DFT results

ilmenite-type LiTaO3 (R-3) / MACE-MPA-0 (machine-learned potential) / mean atomic volume: 11.6 Å3/atom; vs experiment: LiTaO3 (R3c): volume 10.57 Å³/atom (293 K, diffraction)
MgCdCl4 (C2/m) / HSE / calculated band-gap energy: 5.33 eV